Computed values

The (100) surface of SiO2 (space group Pna21) (5.1 Å film) was studied in HSE06@PBE, where its computed band gap equals 7.47 eV. Experimentally, bulk SiO2 (amorphous, fused silica) has a band gap of 9.0 eV (298 K).
Within GGA-PBE, Co2Ru(0001) surface (space group P-3m1) (18.7 Å film) is found to have a surface energy of 2.32 J/m2.
Ni2Pt (space group Immm) was studied in GGA-PBE, where its density of states within about 0.2 eV of the Fermi level equals 1.464 states/eV per atom, its mean Fermi velocity equals 2.727 10⁵ m/s, its spin polarisation near the Fermi level equals -68.94 % and its largest spin moment on one atom equals 0.688 μB.
pyrite TiO2 was studied in LDA (remark: doubtful: it includes the strain energy of another functional's geometry), where its formation energy equals -3.17 eV/atom. When TiO2 (rutile, P42/mnm) is measured, the formation enthalpy is -944 kJ/mol (298 K).
A neutral Sn-on-Si antisite (next to 2 Si and 2 Sn) in Sn6Ge3Si5 (space group P1) (28-atom cell) was studied in r²SCAN, where its density of states within about 0.4 eV of the Fermi level equals 0.074 states/eV per atom.
Within MACE-MPA-0+D3(BJ) (machine-learned potential), TiZnO2Cl2 (space group Pmm2) is found to have a volume of 17.3 Å³/atom.
The (010) surface of NiTi (space group P21/m) (8.0 Å film) was studied in r2SCAN+rVV10 (remark: doubtful: it includes the strain energy of another functional's geometry), where its surface energy equals 2.64 J/m2.
Within PET-OMat-S (machine-learned potential), the v_S× defect in a sheet of MoS2 (under +1.5% of biaxial strain in its plane, 36-atom cell, S-rich) is found to have a formation energy of 2.82 eV.
The (010) surface of CdMg3O4 (space group Cm) (6.7 Å film) was studied in MACE-MPA-0+D3(BJ) (machine-learned potential), where its surface energy equals 1.41 J/m2.
A (001) surface slab of VSi2 (about 10 Å thick, with Ta for the outermost V) was studied in LDA, where its mean distance to the nearest neighbour equals 2.468 Å, its height between the outermost atoms equals 8.558 Å and its distance from a replaced site to the nearest atom of the rest of the film equals 2.498 Å.
Within GGA-PBE, SnSi2 (space group I4/mmm) is found to have a density of states within about 0.2 eV of the Fermi level of 0.456 states/eV per atom and a mean Fermi velocity of 12.43 10⁵ m/s.
Within RPBE, the v_P× defect (next to 1 Al and 3 Ga) in AlGaNP (space group P3m1) (under -1% of biaxial strain in the (0001) plane (on the ordered crystal's own axes), 32-atom cell) is found to have a computed gap between filled and empty levels of 0.000 eV.
Within MACE-MPA-0 (machine-learned potential), the v_Sc× defect in NaCl-type ScSb (32-atom cell, Sb-rich) is found to have a formation energy of 1.46 eV.
ordered In0.5Ga0.5N(010) surface (space group Pmc21) (17.5 Å film) was studied in GGA-PBEsol, where its mean distance to the nearest neighbour equals 1.986 Å, its distance between the film's outermost nuclei equals 15.42 Å and its shortest distance between two atoms equals 1.932 Å.
The v_Bi× defect in Fe2BiScO6 (space group R3) (40-atom cell) was studied in GGA-PBE, where its mean outward shift of the defect site's first shell of neighbours equals 0.074 Å and its largest shift of a host atom equals 0.337 Å.
Within PBE+D3, Sb2SeSI2 (space group Pmc21) is found to have a volume of 31.6 Å³/atom.
Within MACE-MPA-0 (machine-learned potential), ordered PbS0.5Se0.5(110) surface (space group P4/mmm) (6.1 Å film) is found to have a surface energy of 0.10 J/m2.
9R-ZnS(11-20) surface (space group R3m) (7.7 Å film) was studied in r²SCAN (remark: doubtful: it includes the strain energy of another functional's geometry), where its surface energy equals 0.50 J/m2.
V substituting for Ti (site 1 of 2) in BaSrTi2O6 (space group R3m) (1 in 8) was studied in GGA-PBEsol, where its lattice constant a equals 5.550 Å, its lattice constant c equals 13.60 Å, its mean distance from the doped site to its 6 nearest neighbours equals 1.925 Å and its change in volume per atom equals -1.252 %.
A (11-20) film of CdZn3S4 (about 8 Å thick (on the ordered crystal's own axes), with O for the outermost S) was studied in HSE06@PBE, where its electron affinity equals 3.78 eV.
Within r²SCAN, ordered GaSb0.25As0.5P0.25 (space group P-42m) is found to have a volume of 23.5 Å³/atom.
Within rev-vdW-DF2, a nanosheet of 1T-TiSe2 (1 layer) is found to have a formation energy of -1.07 eV/atom.
Within GGA-PBE, the v_Al× defect in zinc blende AlP (32-atom cell, P-rich) is found to have a formation energy of 3.89 eV.
Within GGA-PBEsol, a sheet of GaSe is found to have a computed band gap of 2.10 eV.
The v_Al× defect (site 4 of 5) in Al10MnTa (space group P312) (36-atom cell) was studied in GGA-PBE, where its density of states within about 0.4 eV of the Fermi level equals 0.367 states/eV per atom.
Within PBE+D3(BJ), a nanosheet of 6R-TaS2 (1 layer) is found to have a density of states within about 0.2 eV of the Fermi level of 0.492 states/eV per atom.
Within GGA-PBE, cubic double perovskite NbYBa2O6(110) surface (6.0 Å film) is found to have an electron affinity of 2.71 eV.
Within GGA-PBE, Cr4AlCuS8 (space group I-4m2) is found to have a largest spin moment on one atom of 2.669 μB. Experiment gives Cr4AlCuS8 (orthorhombic distorted breathing pyrochlore, Imm2) an ordered moment of 2.2 μB (for Cr, 2 K, powder neutron diffraction).
Within GGA-PBEsol, the v_N× defect (site 7 of 8) in ordered Ge0.5Si2.5N4 (space group Pm) (28-atom cell) is found to have a mean outward shift of the defect site's first shell of neighbours of -0.082 Å and a largest shift of a host atom of 0.140 Å.
NbTiZrN3(010) surface (space group Imm2) (8.8 Å film) was studied in GGA-PBEsol, where its density of states within about 0.2 eV of the Fermi level equals 0.385 states/eV per atom.
The Sb_Sn defect in Pb2SnSe2Te (space group C2/m) (1 in 5) was studied in LDA (remark: doubtful), where its substitution energy equals 0.69 eV.
InGaAl2N4 (space group I-4) was studied in GGA-PBE, where its lattice constant a equals 4.606 Å, its lattice constant c equals 9.126 Å, its density equals 5.051 g/cm³, its mean distance to the nearest neighbour equals 1.949 Å and its shortest distance between two atoms equals 1.904 Å.